{"compound": "ordered Hf₀.₅Zr₀.₅NbO₄", "space_group": "P4̄m2", "system": "-1% (001) biaxial strain", "method": "DFT (PBE)", "remark": "doubtful: the average over energy may be far from the value at the Fermi level itself, and can even change the other way", "electronic density of states near the Fermi level (within about 0.4 eV) [states/eV per atom]": 0.524}
{"compound": "α-BiFeO₃", "method": "DFT (PBE)", "formation energy from the elements [eV atom⁻¹]": -1.24}
{"compound": "AsLi₃", "space_group": "P6/mmm", "method": "DFT-LDA", "calculated energy band gap [eV]": 0.83}
{"compound": "MoN", "space_group": "P6₃/mmc", "system": "at p = 8 GPa", "method": "DFT (PBE)", "volume [Å³ per atom]": 9.9, "measured": "MoN (P63mc) at ambient pressure: volume 10.01 Å³/atom (diffraction)"}
{"compound": "Li₂Mn₃NiO₈", "space_group": "R3̄m", "system": "+0.5% (0001) biaxial strain", "method": "HSE06 hybrid DFT", "remark": "not the ground state", "total magnetic moment per atom [μ_B/atom]": 0.79, "measured": "unstrained LiNi0.5Mn1.5O4 (alloy, spinel): saturation moment per atom 0.469 μB (4.2 K)"}
{"compound": "FeO₃Tl", "space_group": "R3̄c", "system": "-2% (101̄0) biaxial strain", "method": "DFT (PBE)", "electronic density of states near the Fermi level (within about 0.2 eV) [states/eV per atom]": 0.491, "spin polarisation in the vicinity of the Fermi level [%]": -47.74, "maximum local spin moment [μB]": 2.684, "total energy per atom referenced to zero strain [meV/atom]": 7.121, "average of the two in-plane principal stresses (tension taken as positive) [GPa]": -4.818}
{"compound": "BiSbSeTe2", "space_group": "Cm", "method": "PBE+D3(BJ)", "total energy minus that of the C2/m configuration in which 56% of pairs are unlike [meV/atom]": 1.240}
{"compound": "Ga3AlO6", "space_group": "R3", "method": "DFT (PBE)", "hole eff. mass (directional harmonic avg.) [mₑ]": 1.496}
{"compound": "Cl₅INa₆", "space_group": "Cmmm", "system": "+1.5% (001) biaxial strain", "method": "HSE06@PBE", "calculated smallest direct gap [eV]": 5.615}
{"compound": "BiO₆Pb₂Ta", "space_group": "Amm2", "method": "DFT (PBE)", "calculated energy band gap [eV]": 1.84}
{"compound": "CoFeNi", "space_group": "Imm2", "method": "EAM (force field)", "bulk modulus B [GPa]": 156, "measured": "CoFeNi (alloy, Fm-3m): bulk modulus 177 GPa (from single-crystal sound velocities)"}
{"compound": "PbGe", "space_group": "F-43m", "method": "DFT-LDA", "volume [Å³ per atom]": 31.2}